trigonal Mo3SSe2Te3 (space group P3m1) / HSEsol+SOC / calculated band gap Eg 0.00 eV
hexagonal LiAgF2 (space group P6_3/mmc) / G0W0+BSE / binding energy Eb of the lowest-energy direct exciton 1.349 eV / spectral position of the lowest-energy bright exciton 4.497 eV / n_BSE(589 nm) 1.743
orthorhombic CuGaSTe (space group I2_12_12_1) / GGA-PBEsol / minimum optical phonon frequency ω_min at the Γ point (imaginary modes negative) 56.45 cm-1
rhombohedral CaNi2Ga (space group R-3m) / MS1 / near-Fermi-level density of states (DOS, window half-width ≈ 0.2 eV) 0.603 states/eV per atom / ⟨vF⟩ 4.479 10⁵ m/s
orthorhombic ScAlTa2O8 (space group Cmmm) / MACE-MPA-0 (machine-learned potential) / bulk modulus 190 GPa
Ag2CdSiSe2S2 (space group Pc) / AM05 / hole conductivity effective mass (directional harmonic mean) 0.848 m_e
orthorhombic CuGaSSe (space group I2_12_12_1) / r²SCAN / minimum optical phonon frequency ω_min at the Γ point (imaginary modes negative) 67.66 cm-1 / lattice thermal conductivity at 300 K, averaged over x, y and z 7.131 W/mK / mean κ_lat of the monoisotopic crystal at T = 300 K 7.193 W/mK
triclinic BaAg2HfSeS3 (space group P1) / GGA-PBEsol / polycrystalline longitudinal sound velocity 3.002 km/s / polycrystalline transverse sound velocity 1.393 km/s / Debye temperature ΘD from the average sound velocity 160.3 K
CdAlPSe (space group R3m) / WC / V/N 23.9 Å^3/atom
cubic NbIrCuAl (space group F-43m), constrained to the NbCoCuAl lattice / TPSS / calculated band gap Eg 0.00 eV
monoclinic YK2BiSeS3 (space group Pm), constrained to the YTl2BiSeS3 lattice / M11 / calculated band gap Eg 7.15 eV
tetragonal BaLaZr2O6 (space group P4/mmm) / HSE06 / near-Fermi-level density of states (DOS, window half-width ≈ 0.2 eV) 0.272 states/eV per atom
trigonal KScSSe (space group P3m1) / GGA-PBEsol (remark: doubtful) / hole conductivity effective mass (directional harmonic mean) 0.467 m_e
monoclinic Tl2TeSeO6F2 (space group Pm) / GGA-PBEsol / hole conductivity effective mass (directional harmonic mean) 1.353 m_e / max. Γ phonon freq. (computed cell) 783.0 cm-1
rhombohedral gallium monosulfide (space group R-3m) / HSE06+D3(BJ) / calculated band gap Eg 2.24 eV; vs measured: GaS (3-layer polytype, R-3m): band gap = 2.55 eV (film, room-temperature photoluminescence)
cubic NbW2Mo (space group Fm-3m) / rSCAN / calculated band gap Eg 0.00 eV